With MACE-MPA-0 (machine-learned potential), we obtain for ScGa3O6 (Cm, no. 8) (remark: without LO-TO splitting) a highest Γ-point phonon frequency of 697 1/cm.

With PET-MAD-S 1.6 (machine-learned potential), we obtain for TiPtSi (Pnma, no. 62) (-4.5% biaxial strain in the (001) plane) (remark: without LO-TO splitting) a highest Γ-point phonon frequency of 458 1/cm.

Calculations on SrGe2O5 (P-1, no. 2) with SevenNet-0 (machine-learned potential) (remark: without LO-TO splitting) yield a highest Γ-point phonon frequency of 785 1/cm.

With PET-MAD-S 1.6 (machine-learned potential), we obtain for SnSi5 (P3m1) (remark: without LO-TO splitting) a highest Γ-point phonon frequency of 495 1/cm.

Calculations on 1T-PtTe2 (+3% uniaxial strain along [0001], other dimensions held) with rev-vdW-DF2 (remark: without LO-TO splitting) yield a highest Γ-point phonon frequency of 162 1/cm.

Calculations on TiBiAl2O6 (R3, no. 146) with SevenNet-0 (machine-learned potential) (remark: without LO-TO splitting) yield a highest Γ-point phonon frequency of 676 1/cm.

With revPBE, we obtain for B32 LiAl (remark: without LO-TO splitting) a highest Γ-point phonon frequency of 382 1/cm.

When MoSi2 (I4/mmm) is measured, the highest zone-centre phonon is 440 cm⁻¹ (Raman scattering). Calculations on alpha-MoSi2 (I4/mmm) with DFT (PBE) (remark: without LO-TO splitting) yield a highest Γ-point phonon frequency of 422 1/cm.

With PET-OMat-S (machine-learned potential), we obtain for Ba2PVO6 (P4/mmm) (remark: without LO-TO splitting) a highest Γ-point phonon frequency of 891 1/cm.

Experimentally, CoSi (P213) has a highest zone-centre phonon of 420 cm⁻¹ (single crystal, infrared reflectivity). With DFT (PBE), we obtain for CsCl-type CoSi (remark: without LO-TO splitting) a highest Γ-point phonon frequency of 276 1/cm.

Calculations on Na6SbBi (P-6m2, no. 187) (-0.5% uniaxial strain along [1-100]) with DFT (PBE) (remark: without LO-TO splitting) yield a highest Γ-point phonon frequency of 185 1/cm.

In the lab, unstrained TiO2 (rutile, P42/mnm) shows a highest zone-centre phonon of 826 cm⁻¹ (Raman-active B2g mode). With PW91, we obtain for TiO2 (P3_221, no. 154) (+0.8% biaxial strain in the (0001) plane) (remark: without LO-TO splitting) a highest Γ-point phonon frequency of 962 1/cm.

Calculations on ReLi2Cl6 (R-3, no. 148) with rVV10 (remark: not the ground state; without LO-TO splitting) yield a highest Γ-point phonon frequency of 335 1/cm.

Calculations on Cs3CuS (P63/mmc) with SevenNet-l3i5 (machine-learned potential) (remark: doubtful: it relaxed to a cell whose proportions differ from the given one's by over 8%; without LO-TO splitting) yield a highest Γ-point phonon frequency of 220 1/cm.

Calculations on B19 TiPd (Pmma, no. 51) with DFT (LDA) (remark: without LO-TO splitting) yield a highest Γ-point phonon frequency of 261 1/cm.

Calculations on YGa2AlN4 (Pm) with PET-OMAD-S (machine-learned potential) (remark: without LO-TO splitting) yield a highest Γ-point phonon frequency of 754 1/cm.

Calculations on Ga2AsBi (P-4m2, no. 115) (-1.5% biaxial strain in the (110) plane) with SevenNet-0 (machine-learned potential) (remark: without LO-TO splitting) yield a highest Γ-point phonon frequency of 195 1/cm.

With SevenNet-0 (machine-learned potential), we obtain for Sc6InN7 (R-3m, no. 166) (remark: without LO-TO splitting) a highest Γ-point phonon frequency of 638 1/cm.

Calculations on CdZnTe2 (P-4m2, no. 115) with Stillinger-Weber (force field) (remark: without LO-TO splitting) yield a highest Γ-point phonon frequency of 262 1/cm.

With vdW-DF2, we obtain for dhcp Au (remark: without LO-TO splitting) a highest Γ-point phonon frequency of 117 1/cm.

With PET-MAD-S 1.6 (machine-learned potential), we obtain for KIn2Ga (F-43m, no. 216) (remark: without LO-TO splitting) a highest Γ-point phonon frequency of 172 1/cm.

With PET-MAD-S 1.6+D3(BJ) (machine-learned potential), we obtain for α-alane (AlH3) (at 3 GPa) (remark: without LO-TO splitting) a highest Γ-point phonon frequency of 2117 1/cm.

With PET-MAD-S 1.6 (machine-learned potential), we obtain for a 2D sheet of TaS2 (+0.8% biaxial strain in its plane) (remark: without LO-TO splitting) a highest Γ-point phonon frequency of 356 1/cm.

Calculations on ZnSnN2 (Ima2, no. 46) with PET-MAD-S 1.6 (machine-learned potential) (remark: without LO-TO splitting) yield a highest Γ-point phonon frequency of 777 1/cm.

With PET-MAD-S 1.6 (machine-learned potential), we obtain for Ru3Rh (P-6m2, no. 187) (remark: without LO-TO splitting) a highest Γ-point phonon frequency of 240 1/cm.

With PET-OMAD-S (machine-learned potential), we obtain for CaZn2N2 (P-3m1, no. 164) (remark: without LO-TO splitting) a highest Γ-point phonon frequency of 463 1/cm.

Calculations on Cd2SSe (P3m1, no. 156) (-3% biaxial strain in the (0001) plane) with DFT (PBE) (remark: without LO-TO splitting) yield a highest Γ-point phonon frequency of 258 1/cm.

Calculations on ZrGeN2 (R-3m, no. 166) with DFT (PBE) (remark: without LO-TO splitting) yield a highest Γ-point phonon frequency of 527 1/cm.

In experiments on CO2 (alpha-CO2 (cubic), Pa-3), the highest zone-centre phonon is 2344 cm⁻¹ (film, 65 K, infrared transmission spectroscopy). Calculations on CO2 (P4_32_12, no. 96) with DFT (PBEsol) (remark: without LO-TO splitting) yield a highest Γ-point phonon frequency of 1242 1/cm.

Experiment gives unstrained SiC (3-layer polytype, F-43m) a highest zone-centre phonon of 795 cm⁻¹ (Raman). With DFT (PBEsol), we obtain for rock-salt SiC (Fm-3m) (+3.6% uniaxial strain along [111]) (remark: without LO-TO splitting) a highest Γ-point phonon frequency of 396 1/cm.

With DFT (PBEsol), we obtain for orthorhombic RuB2 (-1.6% uniaxial strain along [100]) (remark: without LO-TO splitting) a highest Γ-point phonon frequency of 849 1/cm.

Calculations on Sn2PbSi (P-4m2, no. 115) with DFT (PBEsol) (remark: without LO-TO splitting) yield a highest Γ-point phonon frequency of 302 1/cm.